When RbTlBa2Br6 [R3] is calculated with WC, the mean electron effective mass is 1.21 m_e.

We ran DFT-HSE06 on tetragonal MgSc3Ru2 [P4/mmm] and found that its density of states within about 0.2 eV of the Fermi level is 0.584 states/eV per atom.

When rhombohedral Sr3Bi2Se6 [R-3m] (-1.5% uniaxial strain along [1-100]) is calculated with rVV10 (remark: without LO-TO splitting), the highest zone-center phonon frequency is 193 cm-1.

We ran DFT-PBEsol on Ga4N3P [Cm] and found that its bulk modulus is 142 GPa.

When Zr2TaVN4 [P3m1] is calculated with HISS, the theoretical band gap is 0.00 eV.

When tetragonal CaTi2Au3 [P4/mmm] is calculated with SevenNet-0 (machine-learned potential), the shear modulus (Hill average) is 13.14 GPa, the Young's modulus (Hill average) is 37.59 GPa, the elastic constant C11 is 124.4 GPa, the elastic constant C12 is 119.8 GPa, the elastic constant C13 is 65.16 GPa and the elastic constant C33 is 99.00 GPa.

We ran optB88-vdW on tetragonal Pb3SnS4 [P4/mmm] (remark: doubtful: it includes the strain energy of another functional's geometry) and found that its formation energy is -0.70 eV/atom.

When tetragonal TiTaC [I4_1md] is calculated with DFT-r2SCAN, the phonon-limited resistivity at 300 K is 30.1 μΩ cm.

When monoclinic ordered In0.25Al0.5Ga0.25As0.25Sb0.75 [Pm] is calculated with DFT-r2SCAN, the volume is 28.9 Å³/atom.

We ran SCAN+rVV10 on rhombohedral CdInBiTe [R3m] and found that its formation energy is -0.22 eV/atom.

When monoclinic ordered Cd0.75Zn0.25Se0.75Te0.25 [Cm] is calculated with DFT-PBEsol (remark: without LO-TO splitting), the highest zone-center phonon frequency is 197 cm-1.

We ran MS1 on KO3 [P21] (remark: doubtful: it includes the strain energy of another functional's geometry) and found that its formation energy is -0.60 eV/atom. Experiment gives KO3 (I4/mcm) a formation enthalpy of -260.2 kJ/mol (298 K).

We ran PET-MAD-S 1.6+D3(BJ) (machine-learned potential) on trigonal Cu2TiF6 [P-31m] and found that its lowest optical phonon at the zone centre (negative if imaginary) is 45.87 cm⁻¹.

We ran DFT-PBEsol on cubic TiAgCu2 [Fm-3m] and found that its formation energy is -0.02 eV/atom.

When MoPt [Pmma] (+1.2% shear strain between [010] and [001]) is calculated with PET-OMAD-S (machine-learned potential), the energy relative to the unstrained cell is 0.951 meV/atom and the shear stress is 1.720 GPa.

When tetragonal BaCrNiAs2 [I-4m2] (+2.4% biaxial strain in the (100) plane) is calculated with DFT-r2SCAN (remark: doubtful), the lowest optical phonon at the zone centre (negative if imaginary) is 73.93 cm⁻¹.

When BaHfAs2O8 [C2/m] is calculated with HSE12+SOC, the theoretical smallest direct gap is 6.763 eV.

We ran DFT (LDA) on monoclinic ordered In0.5Ga0.5As0.25P0.75 [Pm] (remark: doubtful: it includes the strain energy of another functional's geometry) and found that its formation energy is -0.27 eV/atom.

When tetragonal Sc4CuPd3 [P4/mmm] is calculated with DFT-PBEsol, the phonon-limited resistivity at 300 K is 16.6 μΩ cm.

When tetragonal LuAsO4 [P4/nbm] is calculated with MACE-MPA-0 (machine-learned potential), the volume is 11.4 Å³/atom. In experiments on LuAsO4 (I41/amd), the volume is 12.53 Å³/atom (diffraction).

When β-MoGe2 [I4/mmm] (+1.6% uniaxial strain along [001]) is calculated with HSEsol, the volume is 14.7 Å³/atom. As measured, unstrained MoGe2 (Pnma) has a volume of 15.65 Å³/atom (diffraction).

We ran DFT-HSE06 on cubic PdPtGe [F-43m] and found that its theoretical band gap is 0.00 eV.

We ran DFT-PBEsol on Ca2Sn2SbP [P4mm] and found that its resistivity times mean free path, ρλ (in the basal plane) is 19.45 10⁻¹⁶ Ω m², its resistivity times mean free path, ρλ (along c) is 97.97 10⁻¹⁶ Ω m², its Poisson's ratio (Hill average) is 0.275, its longitudinal speed of sound in a polycrystal is 3.968 km/s, its transverse speed of sound in a polycrystal is 2.209 km/s and its elastic Debye temperature is 241.7 K.

We ran DSH on monoclinic Ag2ZnSiS3Se [Cm] (on the lattice of Ag2CdSiS3Se) and found that its theoretical band gap is 2.00 eV.

We ran DFT (LDA) on tetragonal ordered BaAl2Si1.5Sn0.5 [P-4m2] and found that its density of states within about 0.2 eV of the Fermi level is 0.374 states/eV per atom.

When rhombohedral La2AgAu [R3m] is calculated with DFT-r2SCAN, the volume is 30.7 Å³/atom.

When rhombohedral ordered CaS0.5Se0.5 [R-3m] (+1.5% biaxial strain in the (0001) plane) is calculated with PET-OMAD-S (machine-learned potential), the energy relative to the unstrained cell is 3.264 meV/atom and the mean in-plane stress, positive in tension is 1.445 GPa.

When KTaO3 [Pm-3m] (-2.4% uniaxial strain along [001]) is calculated with DFT (LDA), the theoretical band gap is 2.05 eV. Experiment gives KTaO3 (Pm-3m) a band gap of 3.5 eV (n-type).

When Au2InSnBiSb [P-4m2] is calculated with DFT-HSE06, the density of states within about 0.4 eV of the Fermi level is 0.382 states/eV per atom and the energy of mixing from Au2InSn2Sb and Au2InBi2Sb in the P-4m2 structure is -0.984 meV/atom.

When rhombohedral In2B3As2Sb3 [R3m] is calculated with DFT (LDA), the theoretical band gap is 0.00 eV.

We ran optB86b-vdW on FeNi2Se4 [C2/m] (remark: doubtful: it includes the strain energy of another functional's geometry) and found that its formation energy is -0.26 eV/atom.

When rhombohedral LaPdAg2 [R3m] (on the lattice of LaPdCu2) is calculated with r2SCAN+D3(BJ)-ATM, the theoretical band gap is 0.00 eV.